orthorhombic NbO5P by r²SCAN -> computed band gap 3.10 eV
tetragonal CaLaN3 in P4/nmm, #129 by r²SCAN -> highest magnetic moment on any atom 0.29 Bohr magnetons, spontaneous magnetization 0.00 T, ferromagnetic stabilization energy relative to the lowest competing magnetic order -60 meV per magnetic atom
Y2In12Sn10PTe23 in Imm2, (010) surface by r²SCAN (remark: on the Y2In6Sn4PTe11 side of (010), O next to Y, H to P) -> r2SCAN energy of H2O fragments coadsorbed on neighboring sites -0.66 eV
A-La2O3 by r²SCAN -> formation energy per atom -3.68 eV per atom; vs experimental value: formation enthalpy = -428.6 kcal/mol (hexagonal, 298 K)
orthorhombic Hf in Imm2, #44 by r²SCAN (remark: with most of the surface rearranged) -> weighted surface energy γ̄ (Wulff shape) 1.69 J m⁻², percentage of total facet area from the dominant form in the equilibrium morphology 27 %, Wulff shape flatness 1.1, elongation of the Wulff shape 1.05, formation energy E_f of 5 nm NPs 0.432 eV per atom
cubic GeNi7 in Fm-3m, #225 by r²SCAN -> formation energy per atom -0.10 eV per atom
(010)-oriented triclinic In2S3Si surface in P-1, #2 by r2SCAN+rVV10 -> γ_surf 0.19 J m⁻²
orthorhombic MoO3 in P212121, #19 by r²SCAN -> rigidity modulus 27 GPa, Young's modulus E 62 GPa
HfW2O6 in Pbcn by r²SCAN -> cell volume per atom 11.4 Å3/atom
rhombohedral CdClHO in R3m, #160 by r2SCAN+rVV10 -> formation energy per atom -1.33 eV per atom; vs experimental value: CdClHO (P63mc): formation enthalpy = -498 kJ/mol, or -1.29 eV/atom (powder, 298 K, observed value from the National Bureau of Standards thermochemical tables)
cubic Laves phase Al2Gd by r²SCAN -> highest magnetic moment on any atom 7.34 Bohr magnetons, spontaneous magnetization 1.44 T, absolute DOS spin polarization at E_F 11 %, ferromagnetic stabilization energy relative to the lowest competing magnetic order 21 meV per magnetic atom; vs experimental value: saturation moment per atom = 2.277 μB (pendulum magnetometer)
Nb10S16F3 in R3m by r2SCAN+rVV10 -> formation energy per atom -1.53 eV per atom